Simulation summary

PBE gives HfZrC2 [R-3m] (-3.6% biaxial strain in the (0001) plane) a near-Fermi-level density of states (DOS, window half-width ≈ 0.2 eV) of 0.140 states/eV per atom.
PBEsol gives calcite CaCO3 [R-3c] (+1.6% biaxial strain in the (0001) plane, other dimensions held) an electron effective mass m* of 1.70 m_0.
WC predicts that Rb4SnO4 [P-1] (+3% uniaxial strain along [100]) (remark: doubtful) has a hole effective mass m_h* harmonically averaged over directions of 2.696 m_0.
HSE03 gives a freestanding sheet of ZrSSe a conduction band minimum below the vacuum level of 5.06 eV.
LDA predicts that TaVO5 [Pm] (at 6 GPa) has a maximum distance from O to its first-shell neighbors of 2.050 Å and a ΔV/V_0 of -6.280 %.
rev-vdW-DF2 gives ZnGeO2 [C2/m] (at 1.5 GPa) an a-axis length of 4.405 Å, a unit cell dimension b of 4.255 Å, a unit cell dimension c of 10.06 Å, a calculated density of 5.994 g/cm3, an average nearest-neighbour interatomic distance of 2.041 Å and a min. Zn–1NN distance of 2.104 Å.
rev-vdW-DF2 gives PbSiSb2 [R3m] (at 1 GPa) a ΔV/V_0 of -15.05 %.
GFN1-xTB (tight binding) predicts that fcc Pt has an elastic stiffness c11 of 196.8 GPa, an elastic stiffness c12 of 189.6 GPa and an elastic stiffness c44 of -16.36 GPa. In the lab, Pt (Fm-3m) shows a C11 of 347 GPa (cubic, single crystal, 298 K), a C12 of 251 GPa (cubic, single crystal, 298 K) and a C44 of 77 GPa (extrapolated to 0 K).
r2SCAN gives a sheet of P an average in-plane Young's modulus Y_2D of 60.52 N/m.
PBE gives Ba2RuTaO6 [P4/mmm] (+1% biaxial strain in the (001) plane) a relative change in the (001) interplanar spacing of -0.495 %.
PBEsol gives IrNi2Si6 [P-3m1] a calculated density of 6.390 g/cm3, an average nearest-neighbour interatomic distance of 2.345 Å, an a-axis length of 3.886 Å, a unit cell dimension c of 9.501 Å and a ⟨d⟩ from the Ir site to its 8 NNs of 2.425 Å.
HSE06 predicts that K3Bi [Fm-3m] (at 2 GPa) has a computed minimum direct energy gap of 1.288 eV.
LDA predicts that a freestanding sheet of VSnS4 has a near-Fermi-level density of states (DOS, window half-width ≈ 0.2 eV) of 0.534 states/eV per atom, a spin polarization around the Fermi energy of 2.84 % and a largest atomic spin magnetic moment of 0.114 μ_B.
PET-OMat-S (machine-learned potential) gives Y3Sc2GaN6 [P2/m] a cell volume per atom of 13.1 Å^3/atom.
PBEsol predicts that In2GaAlN4 [Cm] (+2% biaxial strain in the (001) plane) has a computed minimum direct energy gap of 0.653 eV.
PBE gives boron carbide (B13C2) (-1.5% biaxial strain in the (10-10) plane) a computed VBM–CBM gap of 0.00 eV.